We ran HSEsol on trigonal ZrCrN2 [P-3m1, #164] (remark: not the ground state) and found that its calculated energy band gap is 0.00 eV.
We ran DFT (r2SCAN) on monoclinic WO3 [P21/c] (remark: doubtful) and found that its reciprocal of the direction-averaged inverse hole effective mass is 1.868 m_e.
When orthorhombic NbCr2MoN4 [Pmm2, #25] is calculated with DFT (PBEsol), the a is 2.782 Å, the lattice constant b is 5.444 Å, the lattice constant c is 4.807 Å, the theoretical density is 7.959 g/cm3 and the mean nearest-neighbour distance is 2.084 Å.
We ran DFT (PBE) on B2 RuAl [Pm-3m] (-1.2% biaxial strain in the (001) plane) and found that its electronic density of states near the Fermi level (within about 0.2 eV) is 0.791 states/eV per atom, its avg. Fermi velocity vF is 5.556 10⁵ m/s, its strain energy Es is 4.098 meV/atom and its ⟨σ∥⟩ (tension positive) is -4.132 GPa.
We ran DFT (PBEsol) on monoclinic HfTi3Si4 [P2_1/m, #11] (ordered P21/m structure with 30% unlike-atom pairs) (remark: doubtful: it includes the strain energy of another functional's geometry) and found that its E_f is -0.84 eV atom⁻¹.
We ran DFT (r2SCAN) on trigonal Ag2CuSn [P3m1, #156] and found that its E_f is 0.21 eV atom⁻¹.
When hexagonal WMo7N8 [P-6m2, #187] (-0.8% biaxial strain parallel to (0001)) is calculated with PET-OMat-S (machine-learned potential), the strain energy Es is 2.873 meV/atom and the ⟨σ∥⟩ (tension positive) is -5.747 GPa.
We ran DFT (PBEsol) on GeSn2N4 [P21/m] and found that its average volume per atom is 15.1 Å³ per atom.
When trigonal GaAl2P3 [P3m1, #156] (-2.4% (0001) biaxial strain, out-of-plane dimension fixed) is calculated with DFT-LDA, the frequency of the lowest Γ-point optical mode (negative values denote imaginary frequencies) is 77.15 cm⁻¹ and the mean high-frequency relative permittivity is 8.966.
When hexagonal La4P2O3 [P-6m2, #187] is calculated with DFT (PBEsol), the average volume per atom is 21.3 Å³ per atom.
When cubic KCrH3 [Pm-3m, #221] is calculated with DFT (PBEsol), the average volume per atom is 11.4 Å³ per atom.
When orthorhombic MnFePd3Ni3 [Pmmm, #47] (+2.4% [010] uniaxial strain) is calculated with DFT (PBEsol), the net spin moment is 1.22 Bohr magnetons per atom.
We ran DFT (PBE) on InGa2Al2As5 [Cm] (+2% biaxial strain in the (001) plane, other dimensions held) (remark: doubtful: the gap is so narrow that the bands may be inverted) and found that its electron band mass is 0.02 m_e.
When monoclinic ZrTi4N5 [C2/m, #12] is calculated with DFT (PBEsol), the electronic density of states near the Fermi level (within about 0.2 eV) is 0.404 states/eV per atom.
When α-titanium [P6_3/mmc, #194] is calculated with DFT (PBE), the electronic density of states near the Fermi level (within about 0.2 eV) is 1.104 states/eV per atom.
We ran DFT (PBEsol) on tetragonal TlLaTa2O7 [P4/mmm, #123] and found that its E_f is -2.82 eV atom⁻¹.
In the lab, unstrained LiTaO3 (R3c) shows a volume of 10.57 Å³/atom (293 K, diffraction). We ran PET-OMat-S (machine-learned potential) on ferroelectric lithium tantalate [R3c, #161] (+0.8% [0001] uniaxial strain) and found that its average volume per atom is 10.9 Å³ per atom.
When rhombohedral MgZnO2 [R-3m, #166] (+1% [1-100] uniaxial strain) is calculated with DFT (PBE), the frequency of the lowest Γ-point optical mode (negative values denote imaginary frequencies) is 179.1 cm⁻¹.
When monoclinic BaMoP2O8 [C2/m, #12] (+2% [001] uniaxial strain) is calculated with revTPSS, the net spin moment is 0.17 Bohr magnetons per atom.
When BaSrZr2O6 [Amm2] is calculated with vdW-DF2 (remark: doubtful: it includes the strain energy of another functional's geometry), the E_f is -3.69 eV atom⁻¹.
When monoclinic Cd3ZnSe4 [Cm, #8] is calculated with DFT (PBE), the average volume per atom is 28.0 Å³ per atom.
We ran DFT (PBE) on rhombohedral Ag2V2O3Se3 [R3, #146] (pressurized to 4 GPa) and found that its electronic density of states near the Fermi level (within about 0.2 eV) is 0.345 states/eV per atom and its near-EF spin polarization is 57.55 %.
We ran WC on Fe2Pt2Ni3 [I4/mmm] and found that its net spin moment is 1.14 Bohr magnetons per atom.
When rhombohedral CSiO4 [R-3m, #166] (pressurized to 8 GPa) is calculated with DFT-LDA, the calculated Eg (direct) is 2.725 eV.